r²SCAN gives ScLaAgCu (F-43m) an atomic volume of 23 A^3/atom. PBEsol gives InS (Pnnm) (biaxially strained by -0.5% in the (100) plane) an atomic volume of 23 A^3/atom. In the lab, unstrained InS (Pnnm) shows a volume of 23.29 Å³/atom (diffraction). LDA gives Zr₃NiIn₂ (P3̄m1) an atomic volume of 19 A^3/atom. HSE06 gives Ti₂WRu (Fm3̄m) an atomic volume of 15 A^3/atom. PBEsol predicts that Ag₇Si (Fm3̄m) has an atomic volume of 16 A^3/atom. HSE12 gives TaHfC₂ (R3m) an atomic volume of 12 A^3/atom. HSE06 predicts that IrCuAl2 (Cmme) has an atomic volume of 13 A^3/atom. rigid-ion Morse (force field) predicts that ZrSnO₄ (I4₁/a) has an atomic volume of 11 A^3/atom. r²SCAN gives rhombohedral LaAlO₃ (R3̄c) (uniaxial [0001] strain of -0.8%) an atomic volume of 11 A^3/atom. Experimentally, unstrained LaAlO3 (R-3c) has a volume of 10.85 Å³/atom (diffraction). r2SCAN+SOC gives Ti₃Ag (Pm3̄n) (biaxially strained by -1% in the (001) plane) an atomic volume of 17 A^3/atom. Measurements on unstrained Ti3Ag (P4/mmm) find a volume of 17.31 Å³/atom (diffraction). HISS+SOC predicts that PdSiTe (F4̄3m) has an atomic volume of 21 A^3/atom. HSE06 predicts that Cu₃SeS (R3) has an atomic volume of 16 A^3/atom.